Simulation summary

At the MACE-MPA-0 (machine-learned potential) level, MnMo2V6 (C2/m) shows a volume of 13.6 Å³/atom.
At the DFT-PBEsol level, NbO4Sc (C2/c) shows a volume of 10.8 Å³/atom.
At the DFT-r2SCAN level, Al3GaSe8Zn2 (R-3m) shows a volume of 21.4 Å³/atom.
At the PET-MAD-S 1.6 (machine-learned potential) level, As2BaCaZn (Cmc21) shows a volume of 26.6 Å³/atom.
At the DFT-r2SCAN level, YSc2Ag3S6 (P31m) shows a volume of 21.6 Å³/atom.
At the PET-OMat-S (machine-learned potential) level, Ag5Au3Ca2In4Mg2 (Cm) shows a volume of 20.8 Å³/atom.
According to DFT-r2SCAN, Si2TiV2W (Pm) has a volume of 13.9 Å³/atom.
Experiment gives O3SeSr (P21/m) a volume of 15.29 Å³/atom (295 K, diffraction). At the r2SCAN+D3(BJ)-ATM level, O3SeSr (Pnma) shows a volume of 15.1 Å³/atom.
According to DFT-PBEsol, As2Ba2Mg (Cmc21) has a volume of 31.5 Å³/atom.
According to DFT-PBEsol, TiNb3Co4Si4 (Pm) has a volume of 14.7 Å³/atom.
At the r2SCAN+SOC level, Al3Au3SSe5 (Cm) shows a volume of 22.3 Å³/atom.
According to DFT-PBEsol, Sc5PSe4 (I4/m) has a volume of 19.4 Å³/atom.